PBEsol predicts that Ga6N4PAs (space group P3m1, trigonal) has a V/N of 14.3 Å³/atom.
r²SCAN gives GaIn3P3Sb (space group Pmm2, orthorhombic) a V/N of 26.3 Å³/atom.
vdW-DF3-opt1 predicts that Pb3SnS4 (space group P4/mmm) has a V/N of 25.4 Å³/atom.
HSE06+D3 gives YFI2 (space group P63/mmc) (-1.5% biaxial strain in the (11-20) plane) a V/N of 28.0 Å³/atom.
LDA gives V2C (space group R-3m, rhombohedral) a V/N of 10.5 Å³/atom. Experiment gives V2C (Pbcn) a volume of 10.99 Å³/atom (diffraction).
HSE06 predicts that Mg2Cd3O5 (space group Imm2) has a V/N of 14.3 Å³/atom.
PBEsol gives Ga2Al2P3As (space group P3m1, trigonal) a V/N of 20.9 Å³/atom.
r²SCAN predicts that VSr3PO8 (space group R3m, rhombohedral) has a V/N of 13.4 Å³/atom.
PBEsol gives ordered CdSe0.5Te0.5 (space group P4/mmm, tetragonal) a V/N of 24.7 Å³/atom.
r2SCAN+rVV10 gives 1T-SnSe2 (space group P-3m1, trigonal) (-1.5% equibiaxial strain in (0001)) a V/N of 25.9 Å³/atom. In experiments on unstrained SnSe2 (P-3m1), the volume is 25.64 Å³/atom (diffraction).
PET-OMat-S+D3(BJ) (machine-learned potential) gives Cu2AgPS4 (space group I-42m, tetragonal) a V/N of 17.9 Å³/atom.
PET-OMat-S (machine-learned potential) gives ordered Cd0.75Zn0.25S (space group P-43m, cubic) (under 6 GPa pressure) a V/N of 22.5 Å³/atom.
revTPSS gives ZnCdHg2Te4 (space group P-42m) a V/N of 33.4 Å³/atom.
r2SCAN+rVV10 gives Cu2CaSe2 (space group C2/m, monoclinic) a V/N of 19.2 Å³/atom.
optB88-vdW predicts that ordered YGa0.5Al0.5 (space group P4/mmm, tetragonal) has a V/N of 23.1 Å³/atom.
r²SCAN predicts that SnCdSiO5 (space group C2/c, monoclinic) (under 4 GPa pressure) has a V/N of 11.8 Å³/atom.
r²SCAN predicts that Pb2Sn2Ni (space group Immm, orthorhombic) has a V/N of 25.8 Å³/atom.
MACE-MPA-0 (machine-learned potential) predicts that GaIn5P4Sb2 (space group C222, orthorhombic) ([010] axis strained uniaxially by +0.5%) has a V/N of 28.6 Å³/atom.
PET-OMat-S (machine-learned potential) gives In4Cd4Sr3Ba (space group Pm, monoclinic) a V/N of 31.1 Å³/atom.
optB88-vdW predicts that MnBaP (space group P4/nmm, tetragonal) has a V/N of 24.4 Å³/atom.
r²SCAN gives PbAg2S3 (space group Cmc2_1, orthorhombic) a V/N of 25.5 Å³/atom.
PET-OMAD-S (machine-learned potential) predicts that AlAgTe2 (space group P3m1, trigonal) has a V/N of 26.2 Å³/atom. Experimentally, AlAgTe2 (I-42d) has a volume of 29.31 Å³/atom (diffraction).
PET-OMAD-S (machine-learned potential) gives ordered MgS0.2Se0.8 (space group Immm, orthorhombic) (under 8 GPa pressure) a V/N of 17.8 Å³/atom.
PBEsol gives BaGeN2 (space group P4/nmm, tetragonal) a V/N of 15.2 Å³/atom.